DFT results

Crystal; Space group; System; Functional; Result; measured
α-quartz-type gallium arsenate; P3₁21, trigonal; -; RPBE; formation energy -1.4 eV atom⁻¹; formation enthalpy = -240.6 kcal/mol (298 K)
B1 calcium oxide; -; -; PBE+D3; static εr 15; static permittivity = 11.8 (ceramic, at 1 MHz)
wurtz-stannite AgCd₂GaS₄; -; -; vdW-DF2; V/N 26 A^3/atom; volume = 23.30 Å³/atom (293 K, diffraction)
wurtzite-derived zinc silicon nitride; -; r2SCAN-optimized structure; PBE0; calculated minimum vertical gap between the valence and conduction bands 5.90 eV; -